First-principles data

## GaN3ScY (P3m1), -1.5% biaxial strain in the (0001) plane
PBEsol results
elastic constant C13: 111.0 GPa
elastic constant C33: 413.0 GPa
elastic constant C44: 83.61 GPa
energy relative to the unstrained cell: 7.665 meV/atom
mean in-plane stress, positive in tension: -6.945 GPa
Poisson's ratio (Hill average): 0.307

## HfNW (P3m1)
PBEsol results
elastic constant C13: 185.6 GPa
elastic constant C33: 470.6 GPa
elastic constant C44: 129.4 GPa
Drude plasma energy (mean over directions): 5.090 eV
Drude plasma energy (in the basal plane): 4.894 eV
Drude plasma energy (along c): 5.461 eV

## Os (P6_3/mmc), at 6 GPa
PBEsol results
elastic constant C13: 254.9 GPa
elastic constant C33: 941.2 GPa
elastic constant C44: 288.1 GPa
Poisson's ratio (Hill average): 0.237
longitudinal speed of sound in a polycrystal: 6.100 km/s
transverse speed of sound in a polycrystal: 3.582 km/s
expt.: Os (P63/mmc) at ambient pressure: C13 217.8 GPa (single crystal, 300 K), C33 819.9 GPa (single crystal, 300 K), C44 259.2 GPa (single crystal, 300 K), longitudinal speed of sound 5750 m/s (polycrystal, 293 K); Os (hcp, P63/mmc) at ambient pressure: Poisson's ratio 0.25 (298 K, annealed), transverse speed of sound 3340 m/s, or 3.34 km/s

## AsCMoTa (P3m1)
PBEsol results
elastic constant C13: 173.3 GPa
elastic constant C33: 503.3 GPa
elastic constant C44: 210.1 GPa
Drude plasma energy (mean over directions): 3.002 eV
Drude plasma energy (in the basal plane): 2.714 eV
Drude plasma energy (along c): 3.509 eV